Q: What does HSE06 hybrid DFT give for tetragonal ErSi2 (remark: doubtful: it relaxed to a cell whose proportions differ from the given one's by over 8%)?
A: The volume is 19.7 Å3/atom.

Task: estimate the DFT (PBEsol) result for ScNbO4 (C2/m).
Answer: volume 13.6 Å3/atom

Task: estimate the r²SCAN+D3(BJ) result for Pt2NbTaS6Se2 (Cm) ((001) biaxial strain, ε = -1.5%).
Answer: volume 19.1 Å3/atom

Task: estimate the optB88-vdW result for W2Se3Te (P3m1).
Answer: volume 22.8 Å3/atom

Task: estimate the DFT (PBEsol) result for Sn4Se3Te (R-3m) ((0001) biaxial strain, ε = +1.5%).
Answer: volume 27.7 Å3/atom

Q: What does PET-MAD-S 1.6 (machine-learned potential) give for BaCu2Si (barium copper silicide) (P6_3/mmc)?
A: The volume is 21.3 Å3/atom.

Task: estimate the r²SCAN+D3(BJ) result for ZrSn3Se8 (zirconium tin selenide) (P2/m).
Answer: volume 26.2 Å3/atom

Task: estimate the PET-OMAD-S (machine-learned potential) result for Sn2Pb2Se2TeS (Cm) (-0.8% uniaxial strain parallel to [010]).
Answer: volume 27.8 Å3/atom

Task: estimate the r2SCAN meta-GGA result for rock-salt NaBr (Fm-3m) (at 6 GPa).
Answer: volume 21.9 Å3/atom
Experimentally, NaBr (Fm-3m) at ambient pressure has a volume of 26.65 Å³/atom (305 K, diffraction).

Task: estimate the r2SCAN meta-GGA result for Sb3AlN3As (Pm).
Answer: volume 19.0 Å3/atom

Q: What does HSE06 hybrid DFT give for LuPb (Cmcm)?
A: The volume is 27.7 Å3/atom.

Task: estimate the r2SCAN meta-GGA result for Hg3MgS2Te2 (Pm) ((001) biaxial strain, ε = -0.8%).
Answer: volume 29.7 Å3/atom